r²SCAN-L gives Y substituting for Ti in L12 TiPt3 (space group Pm-3m) (1 in 8) a density of states within about 0.4 eV of the Fermi level of 0.518 states/eV per atom. HISS predicts that Ni substituting for Cu (next to 4 Cu and 8 Rh) in Rh4Cu5 (space group I4/mmm) (1 in 15) has a density of states within about 0.4 eV of the Fermi level of 0.586 states/eV per atom. HSE06 predicts that a neutral Zr vacancy defect (Vac_Zr) in Y3Zr3TaN8 (space group R-3m, No. 166) (30-atom simulation cell) has a density of states within about 0.4 eV of the Fermi level of 0.036 states/eV per atom. optPBE-vdW gives YRu2Ge2 (space group I4/mmm) a density of states within about 0.4 eV of the Fermi level of 0.528 states/eV per atom. HSE06 gives Ga substituting for B (10-fold site) in Mo5B3 (space group Fmmm) (1 in 12) a density of states within about 0.4 eV of the Fermi level of 0.420 states/eV per atom. LDA predicts that a neutral C vacancy (site 2 of 3) in Si5C3 (space group P3m1) (32-atom cell) has a density of states within about 0.4 eV of the Fermi level of 0.104 states/eV per atom. OFR2 gives Mo2Ir5Pt (space group Amm2) a density of states within about 0.4 eV of the Fermi level of 0.770 states/eV per atom and an energy of mixing from MoIr3 and MoPt3 in the P63/mmc structure of 29.57 meV/atom. r2SCAN predicts that a neutral Sr antisite on the Pt site (Sr_Pt) (12-fold site) in SrPt3P (space group Pm, No. 6) (30-atom simulation cell) has a density of states within about 0.4 eV of the Fermi level of 0.412 states/eV per atom. r2SCAN predicts that a neutral Ge vacancy defect (Vac_Ge) (site 3 of 3) in La2Ir3RhGe4 (space group P-4m2, No. 115) (30-atom simulation cell) has a density of states within about 0.4 eV of the Fermi level of 0.506 states/eV per atom. r2SCAN gives a neutral Au antisite on the Pt site (Au_Pt) in Ca2PtAu (space group Fm-3m, No. 225) (32-atom simulation cell) a density of states within about 0.4 eV of the Fermi level of 0.462 states/eV per atom. r2SCAN predicts that an Al-for-As substitution (Al_As) (site 2 of 2) in Cs2Mo3As3 (space group P-6m2, No. 187) (1 of 12 replaced) has a density of states within about 0.4 eV of the Fermi level of 0.525 states/eV per atom. SCAN+rVV10 predicts that a neutral Mg antisite on the La site (Mg_La) in MgLaRh4 (space group F-43m, No. 216) (24-atom simulation cell) has a density of states within about 0.4 eV of the Fermi level of 0.805 states/eV per atom. LDA gives Sc3RuAl2 (space group P4/mmm, No. 123) a density of states within about 0.4 eV of the Fermi level of 0.421 states/eV per atom. In the lab, TaCo2Al (Fm-3m) shows an ordered moment of 0.75 μB (for Co). optB86b-vdW predicts that L21 TaCo2Al has a density of states within about 0.4 eV of the Fermi level of 0.588 states/eV per atom and a largest spin moment on one atom of 0.934 μB. r²SCAN+rVV10 gives Sn substituting for Sb in Y8Sb3Te4S (space group R-3m) (1 in 6) a density of states within about 0.4 eV of the Fermi level of 0.396 states/eV per atom. WC predicts that Rh3Pt5 (space group I4/mmm, No. 139) has a density of states within about 0.4 eV of the Fermi level of 1.613 states/eV per atom. r2SCAN predicts that a Lu-for-Eu substitution (Lu_Eu) in EuAu5 (space group P6/mmm, No. 191) (1 of 6 replaced) has a density of states within about 0.4 eV of the Fermi level of 1.194 states/eV per atom, a spin polarisation near the Fermi level of 73.09 %, a net spin moment of the cell of 35.5 μB and a largest spin moment on one atom of 6.528 μB. HSE06 predicts that an As-for-Se substitution (As_Se) (next to 1 Nb and 2 Zr) in a sheet of Zr2NbSe6 (1 of 18 replaced) (remark: doubtful) has a density of states within about 0.4 eV of the Fermi level of 0.273 states/eV per atom. rev-vdW-DF2 gives Pd2ZnSi2 (space group C2/m, No. 12) a density of states within about 0.4 eV of the Fermi level of 0.306 states/eV per atom. r²SCAN+rVV10+SOC gives Pb substituting for Si in Ta2Si (space group I4/mcm) (1 in 8) a density of states within about 0.4 eV of the Fermi level of 0.508 states/eV per atom. HISS predicts that NbTi5O12 (space group C2/m, No. 12) has a density of states within about 0.4 eV of the Fermi level of 0.351 states/eV per atom. r2SCAN predicts that a Fe-for-In substitution (Fe_In) in Ni3In (space group Pm-3m, No. 221) (1 of 8 replaced) has a density of states within about 0.4 eV of the Fermi level of 0.698 states/eV per atom, a spin polarisation near the Fermi level of -50.17 %, a net spin moment of the cell of 11.75 μB and a largest spin moment on one atom of 3.277 μB. LDA predicts that a neutral Sc antisite on the Se site (Sc_Se) in Sc5Se4S (space group I4/m, No. 87) (30-atom simulation cell) has a density of states within about 0.4 eV of the Fermi level of 0.662 states/eV per atom. LDA predicts that a Ga-for-Si substitution (Ga_Si) (next to 6 Cr and 4 Si) in Cr3Si4 (space group I4/mmm, No. 139) (1 of 20 replaced) has a density of states within about 0.4 eV of the Fermi level of 0.385 states/eV per atom. HSE06 predicts that Yb2Sb4O8BrCl (space group I4/mmm, No. 139) has a density of states within about 0.4 eV of the Fermi level of 0.230 states/eV per atom. HLE17 gives a neutral Ga vacancy defect (Vac_Ga) (next to 2 Ga) in Ca3Ga3Si (space group P-1, No. 2) (28-atom simulation cell) a density of states within about 0.4 eV of the Fermi level of 0.538 states/eV per atom. r2SCAN gives a vanadium-for-Ga substitution in Ti2GaN (space group P6_3/mmc, No. 194) (1 of 8 replaced) a density of states within about 0.4 eV of the Fermi level of 0.439 states/eV per atom, a spin polarisation near the Fermi level of -2.16 %, a net spin moment of the cell of 2.433 μB and a largest spin moment on one atom of 2.166 μB. v2-sregTM predicts that a neutral Al vacancy (next to 6 Ag and 6 Al) in Ag3Cu2Al3 (space group P3m1) (32-atom cell) has a density of states within about 0.4 eV of the Fermi level of 0.304 states/eV per atom. HSE06 predicts that 1T-NbSe2 (space group P-3m1) has a density of states within about 0.4 eV of the Fermi level of 0.461 states/eV per atom. HSE06 predicts that a neutral Ge vacancy defect (Vac_Ge) in Ti3Nb2Ge3 (space group P6_3/mcm, No. 193) (32-atom simulation cell) has a density of states within about 0.4 eV of the Fermi level of 0.509 states/eV per atom. WC gives a Sn-for-Si substitution (Sn_Si) in Ta5B2Si (space group Fmmm, No. 69) (1 of 4 replaced) a density of states within about 0.4 eV of the Fermi level of 0.344 states/eV per atom. r2SCAN gives Co2Al3 (space group P-3m1, No. 164) a density of states within about 0.4 eV of the Fermi level of 0.715 states/eV per atom.